Simulation summary

orthorhombic La2Hg6SiGe (space group #38); HISS; computed energy band gap 0.00 eV
CsSnSbBr6 (space group P312); DFT-LDA; computed energy band gap 2.35 eV
hexagonal MgZnPb (space group #194); HSEsol; computed energy band gap 0.00 eV
tetragonal K2AgBr7 (space group #139); HSE; computed energy band gap 1.28 eV
orthorhombic Ge2Si7C (space group #44), +1.5% [010]/[100] shear strain; r²SCAN (remark: doubtful: the gap is so narrow that the bands may be crossed or inverted); computed energy band gap 0.10 eV
tetragonal LaYSc2O6 (space group #123); evGW0@r2SCAN; computed energy band gap 3.97 eV
orthorhombic BaCu3O4 (space group #65), uniaxially strained by -1.5% along [100]; PBEsol+DMFT; computed energy band gap 0.00 eV
rhombohedral NaLuSe2 (space group #166); r²SCAN; computed energy band gap 2.30 eV
Li3VO4 (space group I-42m); r2SCANh; computed energy band gap 5.35 eV; vs measured: Li3VO4 (Pmn21): optical gap 3.87 eV (single crystal, UV-visible transmission edge)
tetragonal V5MnOs4 (space group #123); PBEsol+DMFT; computed energy band gap 0.00 eV
Ba4BiI5 (space group Immm), +1.12% shear strain between [010] and [001]; WC; computed energy band gap 1.62 eV
ZnPbO3 (space group R32); HSEsol; computed energy band gap 1.35 eV
tetragonal zircon bismuth vanadate (space group #141), (001) biaxial strain, ε_∥ = +2.4%, ε_⊥ = 0; GGA-PBEsol; computed energy band gap 2.75 eV
rhombohedral CdAl4P4Te (space group #160), in the CdAl4P4Se lattice; PBE0-1/3; computed energy band gap 1.91 eV
CsPbI3 (space group Cmcm); optB88-vdW; computed energy band gap 2.44 eV
rhombohedral Mg2InN (space group #166); HSE; computed energy band gap 0.00 eV